DFT results

Formula; Symmetry; Method; Remark; Formation energy [eV/atom]; experimental value
La2CuAg; R3m; vdW-DF; -; -0.1; -
NbRh2; Cmcm; PBEsol; -; -0.4; -
Au2CdSiSe3Te; Cm; r2SCAN; -; -0.3; -
Al2GaP3; R3; rev-vdW-DF2; doubtful: it includes the strain energy of another functional's geometry; -0.6; -
CaSc2TiO6; R3; r²SCAN+D3(BJ)-ATM; doubtful: it includes the strain energy of another functional's geometry; -3.6; -
TaW4N5; Amm2; HSE06; -; -0.3; -
ScPt3Al2; P4/mmm; vdW-DF-C09; -; -1.1; -
Na2MoO2S2; C2/c; HSE06; -; -1.4; -
Mg2Si2P3As; C2; MS1; -; -0.5; -
MgHgS2; R-3m; SCAN+rVV10; -; -0.9; -
PbSnSeTe; R3m; PBEsol; -; -0.4; -
ScZr2Al; P4/mmm; BEEF-vdW; -; -0.2; -
TiZrO4; Pmc21; WC; doubtful: it includes the strain energy of another functional's geometry; -3.2; TiZrO4 (alloy, Pbcn): formation enthalpy = -2024 kJ/mol (298.15 K, oxide-melt solution calorimetry)
Ba2Ge; Fm-3m; HSE06; -; -0.5; -
KLa2NbO6; C2/m; PBEsol; -; -3.1; -
WRh3; P63/mmc; AM05; -; -0.3; -
Ba2SrPbTe4; P2/m; PBEsol; -; -1.4; -
Pt2CuAl; P4/mmm; RPA@r²SCAN; -; -0.7; -
Cd5S2SeTe2; R3m; PBEsol; -; -0.5; -
MgSiPAs; I212121; PET-MAD-S 1.6 (machine-learned potential); -; -0.5; -
ScAl2B6; P6/mmm; r2SCAN; -; -0.3; -
CaYbCo4Ge4; Cmmm; SCAN; doubtful: it includes the strain energy of another functional's geometry; -0.5; -
Rh2AgGa3; P4/mmm; SOGGA11; doubtful: it relaxed to a cell whose proportions differ from the given one's by over 8%; -0.4; -
LaSn2Sb; P4/mmm; rev-vdW-DF2; -; -0.6; -
CsNaPH; P3m1; WC; -; -0.4; -
Ba2SrWO6; R-3; PBEsol; -; -2.9; -
InAlBSb3; P3m1; r2SCAN; -; 0.2; -
half-Heusler HfPtGe; F-43m; r2SCAN; -; -1.1; -
BeMn4Se2Te3; Cm; SevenNet-l3i5 (machine-learned potential); not the ground state; -0.3; -
Hf2Pd3Ag; P4mm; PBEsol; -; -0.7; -
HfPt2Se4Te2; P-3m1; HSE06; doubtful: it includes the strain energy of another functional's geometry; -0.8; -
KScHf2O6; Imm2; SevenNet-0 (machine-learned potential); -; -3.2; -